First-principles data

Crystal  Symmetry  System  Theory  Remark  Maximum zone-center phonon frequency (no LO-TO splitting) [1/cm]  measured
N1 O2  P-1, triclinic  external pressure of 4 GPa  optPBE-vdW  without LO-TO splitting  1732  N1 O2 (Im-3) at ambient pressure: highest zone-centre phonon 1724 cm⁻¹ (Raman)
tetragonal zircon BiVO₄  -  +2.25% equibiaxial strain in (001), other strain components zero  r²SCAN  without LO-TO splitting  850  unstrained BiVO4 (I41/amd): highest zone-centre phonon 858 cm⁻¹ (Raman)
CaPdNiP₂ (calcium palladium nickel phosphide)  I-4m2, tetragonal  ε_[001] = +3.6%, uniaxial  HSE06  without LO-TO splitting  384  -
Al5 C3 N1  P6₃mc, hexagonal  +3% equibiaxial strain in (10-10), other strain components zero  r²SCAN  without LO-TO splitting  821  unstrained Al5 C3 N1 (P63mc): highest zone-centre phonon 855 cm⁻¹ (powder, Raman backscattering)
LiPt₂Au₉ intermetallic  P-3m1, trigonal  -  PBEsol  without LO-TO splitting  292  -
Rb₂AlF₆ (rubidium aluminum fluoride)  P-3m1, trigonal  -  HSE06  without LO-TO splitting  558  -
PtO2  R-3m  -  HSE06+D3  without LO-TO splitting  607  PtO2 (α, P-3m1): highest zone-centre phonon 560 cm⁻¹ (Eg, highest of Raman-active modes only, Raman scattering)
NbW₂S₄ (niobium tungsten sulfide)  C2/m, monoclinic  -  r²SCAN  without LO-TO splitting  401  -
stannite CuZn₂InS₄  -  -  r²SCAN  without LO-TO splitting  337  -
Al3NP2  P3m1  at 10 GPa  r²SCAN  without LO-TO splitting  742  -
H2 S3 Se1 Y2  Pm, monoclinic  +1.5% [010] uniaxial strain, lateral dimensions fixed  HSE06+D3(BJ)  without LO-TO splitting  2669  -
Al3 B2 Ga3 P8  R3m, rhombohedral  -  r²SCAN  without LO-TO splitting  757  -
Cs₄KF₅ (cesium potassium fluoride)  I4, tetragonal  -  r²SCAN  without LO-TO splitting  196  -
Cs2SiCl5Br  I4mm  -  PET-OMat-S+D3(BJ) (machine-learned potential)  without LO-TO splitting  393  -
Cd2 S2 Se3 Zn3  R3m, rhombohedral  -2% biaxial strain parallel to (11-20)  r²SCAN  without LO-TO splitting  335  -
Al4 As4 In3 P3  R3m, rhombohedral  -  r²SCAN  without LO-TO splitting  446  -
La1 P1 S1 Y1  R3m, rhombohedral  -  PBEsol  without LO-TO splitting  302  -
As2 Ga5 P1 Sb2  Imm2, orthorhombic  -  r²SCAN  without LO-TO splitting  351  -
AlSnTe₃ (aluminum tin telluride)  P-31m, trigonal  keeping the AlGeTe₃ lattice  rVV10  without LO-TO splitting  271  -
BaLaZn₂Ga₂ intermetallic  P-3m1, trigonal  -  PBEsol  without LO-TO splitting  182  -
AgCuZnAl intermetallic  F-43m, cubic  -  PBEsol  without LO-TO splitting  244  -
EuSrSb2As2  Pm  -  MACE-MPA-0 (machine-learned potential)  without LO-TO splitting  144  -
3R-NbS₂  -  +0.5% biaxial strain parallel to (0001)  rVV10  without LO-TO splitting  368  unstrained NbS2 (3-layer polytype, R3m): highest zone-centre phonon 450 cm⁻¹ (Raman spectroscopy)
K2MgI4  I4/mmm  -  BLYP  without LO-TO splitting  175  -
RuPt intermetallic  P4/mmm, tetragonal  -  MACE-MPA-0 (machine-learned potential)  without LO-TO splitting  158  -
PtAg₃Zn₄ intermetallic  P4/mmm, tetragonal  -  SevenNet-l3i5 (machine-learned potential)  without LO-TO splitting  189  -
Cu₂ZnAl₂Se₅ (copper zinc aluminum selenide)  Cm, monoclinic  -  MACE-MPA-0 (machine-learned potential)  without LO-TO splitting  371  -
ZrHfNbN₃ (zirconium hafnium niobium nitride)  P3m1, trigonal  -0.75% biaxial strain parallel to (0001)  PBEsol  without LO-TO splitting  551  -
Mg₃Nb₂O₈ (magnesium niobium oxide)  C2/m, monoclinic  -  HISS  without LO-TO splitting  898  -
C1 V2  P-3m1, trigonal  ε_[0001] = +1%, uniaxial  GFN1-xTB (tight binding)  without LO-TO splitting  422  -
SrTiPt₂In intermetallic  I-4m2, tetragonal  keeping the SrTiPt₂Al lattice  PET-MAD-S 1.6 (machine-learned potential)  without LO-TO splitting  236  -
Si5C  P3m1  -0.8% biaxial strain in the (0001) plane  HSE06  without LO-TO splitting  758  -